Computed values

According to r²SCAN+D3(BJ), Nb2WTaS8 (P3m1, no. 156) has a density of 5.832 g/cm³, a mean distance to the nearest neighbour of 2.452 Å, a lattice constant a of 3.288 Å, a lattice constant c of 24.55 Å and a mean distance from the Nb site to its 6 nearest neighbours of 2.461 Å.

At the DFT (LDA) level, Zn2MgCdTe4 (I-4, no. 82) (remark: doubtful: it includes the strain energy of another functional's geometry) shows a formation energy of -0.47 eV per atom.

At the r²SCAN+D3(BJ)-ATM level, dilithium oxide (Fm-3m, no. 225) (+0.8% biaxial strain in the (110) plane) shows a lowest optical phonon at the zone centre (negative if imaginary) of 454.0 cm⁻¹, a mean electronic relative permittivity of 2.735 and a long-wavelength refractive index (mean over directions) of 1.654. When unstrained Li2O (Fm-3m) is measured, the electronic permittivity is 2.68 (infrared reflectivity). When unstrained Li2O (cubic, Fm-3m) is measured, the refractive index is 1.644 (at 589 nm, 298 K).

At the PET-OMAD-S (machine-learned potential) level, CuPtS2 (Pmna, no. 53) (remark: without LO-TO splitting) shows a highest zone-center phonon of 426 cm⁻¹.

At the DFT-PBEsol level, Ga3InNAs3 (Pm, no. 6) (+3% biaxial strain in the (010) plane) shows a lowest optical phonon at the zone centre (negative if imaginary) of 56.04 cm⁻¹.

At the DFT-PBEsol level, PbBaF2Br2 (P4mm, no. 99) shows an elastic constant C33 of 58.32 GPa, an elastic constant C44 of 13.96 GPa, a Poisson's ratio (Hill average) of 0.347, a longitudinal speed of sound in a polycrystal of 3.269 km/s, a transverse speed of sound in a polycrystal of 1.582 km/s and an elastic Debye temperature of 186.3 K.

According to WC, TiPbSc2O6 (R3, no. 146) (+3.6% biaxial strain in the (0001) plane) has a calculated band gap of 2.33 eV.

According to DFT (r2SCAN), NbSc2Si2 (P4/mbm, no. 127) has a calculated band gap of 0.00 eV.